Q: What does PBE+D3(BJ) give for MgSn5O6 (Cm) (at 6 GPa)?
A: The atomic volume is 15.3 Å3/atom.

Q: What does DFT-PBE give for B2 AlRh (at 2.5 GPa)?
A: The atomic volume is 13.4 Å3/atom.

Task: estimate the SevenNet-0+D3(BJ) (machine-learned potential) result for Cd₂HgS₂Se (P3m1, no. 156) (at 1 GPa).
Answer: atomic volume 26.2 Å3/atom

Q: What does MACE-MPA-0 (machine-learned potential) give for O₄TiV (Pmc2₁, no. 26) (+2% biaxial strain in the (001) plane)?
A: The atomic volume is 17.3 Å3/atom.

Q: What does DFT-PBEsol give for defect chalcopyrite Ga₂S₄Zn (I4̄, no. 82) (+0.5% uniaxial strain along [100])?
A: The atomic volume is 20.4 Å3/atom.

Task: estimate the PET-OMAD-S (machine-learned potential) result for Ta5Nb3C8 (R3m).
Answer: atomic volume 11.0 Å3/atom

Task: estimate the DFT-PBE result for Ga₂Pt₂Y (I4/mmm, no. 139) (-1.5% biaxial strain in the (110) plane).
Answer: atomic volume 18.5 Å3/atom

Task: estimate the GFN1-xTB (tight binding) result for CSi (P6₃mc, no. 186) (started as P63mc (form 1)).
Answer: atomic volume 11.3 Å3/atom
In the lab, CSi (24-layer polytype, R3m) shows a volume of 10.37 Å³/atom (diffraction).